Simulation summary

Calculations on CuMn15Se15I [Cm] with DFT-HSE06 yield a largest atomic magnetic moment of 4.39 μB, a saturation magnetisation μ_0M_s of 0.00 T and an energy advantage of parallel spin alignment over the best alternative arrangement of -86 meV per magnetic atom. Calculations on TiB2 [P6/mmm] with a learned potential, on a structure that the potential relaxed and DFT didn't yield a volume after relaxation with a machine-learning interatomic potential instead of DFT of 8.45 Å³ per atom, a formation energy from a machine-learning potential on its own relaxed structure without DFT relaxation of -1.050 eV/atom and an energy relative to competing phases from a machine-learning potential, on a geometry optimized with the potential but not with DFT of -249 meV per atom. Experiment gives it a volume of 8.55 Å³/atom (diffraction) and a formation enthalpy of -1.01 eV/atom (298 K). With DFT-r2SCAN, we obtain for alpha-quartz GeO2 [P3_121] a theoretical VBM–CBM gap of 4.22 eV. In the lab, it shows a band gap of 6.6 eV (hexagonal, quartz type). With HSEsol, we obtain for Mg15AlTe8Se8 [R3m] a mean atomic volume of 29.2 Å³ per atom. With DFT-HSE06, we obtain for ZrSn2 [Cmcm] a mean atomic volume of 22.8 Å³ per atom. With DFT-r2SCAN, we obtain for FeAl(210) [P2_1/m] a surface energy of 1.78 J/m². Calculations on ZrTiGeO6 [P321] with a learned potential, on slabs that it relaxed and DFT didn't yield a weighted surface energy ⟨γ⟩ from the Wulff construction (slabs optimised with an ML potential, not with DFT) of 1.55 J/m², a percentage area of the dominant form in the equilibrium habit, from slabs optimised with a machine-learned interatomic potential and not DFT of 51 %, a Wulff shape flatness (MLIP-relaxed slabs, no DFT relaxation) of 1, a Wulff shape elongation (MLIP-relaxed slabs, no DFT relaxation) of 1.09 and a sphericity Ψ of the Wulff construction from slabs optimized with a machine-learned interatomic potential and not with DFT of 0.95. Calculations on BaLuHO2 [P3_221] with DFT-r2SCAN yield an enthalpy of formation of -2.69 eV/atom. With r²SCAN+rVV10, we obtain for Mg2Cd2TeSe3 [C2] a theoretical density of 4.61 g/cm3, an energy relative to competing phases of 49 meV per atom and an atomization energy per atom of 3.11 eV/atom. With a fit to the RPA's screening (on r²SCAN's bands), we obtain for Ag3ZnO4 [R-3m] a reciprocal screening length of 1.18 Å⁻¹. With DFT-r2SCAN, we obtain for Zr2Fe3Ni(10-10) [P6_3/mmc] a work function Φ of 3.66 eV. With DFT-r2SCAN, we obtain for VReN3(010) [Cmcm] a surface energy of 1.28 J/m². With DFT-r2SCAN, we obtain for Ni9ZnGa8 [P-31m] a total magnetic moment per atom of 0.00 μB per atom. Calculations on Cu5S3 [R-3m] with DFT-PBEsol yield a mean atomic volume of 16.0 Å³ per atom. With r²SCAN+rVV10, we obtain for Zn(NH2)F [P212121] a B0 of 35 GPa. With DFT-r2SCAN, we obtain for Hf5Sn4 [P6_3/mcm] a total magnetic moment per atom of 0.00 μB per atom. Calculations on Al4Mo2O9(01-12) [P-3c1] with DFT-r2SCAN yield a surface energy of 1.73 J/m². With DFT-r2SCAN, we obtain for Li2Ti4O9 [P-3c1] a mean atomic volume of 10.3 Å³ per atom. With r²SCAN+rVV10, we obtain for Sc4Zr2Ti3Al19(001) [P4/mmm] a surface energy of 1.61 J/m². With DFT-r2SCAN, we obtain for Cs3Na2Ti8O18 [C2/m] (remark: the magnetic order is undecided) a total magnetic moment per atom of 0.03 μB per atom. Calculations on Ta22TlGa5SnC16 [R3m] with DFT-r2SCAN yield an enthalpy of formation of -0.60 eV/atom. Calculations on K5TlBi4Se2S8 [R-3m] with r²SCAN+rVV10 yield a mean atomic volume of 27.1 Å³ per atom. With the study of doping limits (r²SCAN+rVV10, against HSE06's band edges), we obtain for Na2Si2Se5 [Cmcm] an n-type doping limit below the CBM of 1.45 eV, a p-type pinning energy relative to the VBM of 0.89 eV and a larger of the n-type and p-type doping limits of 1.45 eV. With DFT-HSE06, we obtain for RaWS4 [I4_1/acd] a theoretical smallest valence-to-conduction band separation at the same k-point of 2.88 eV.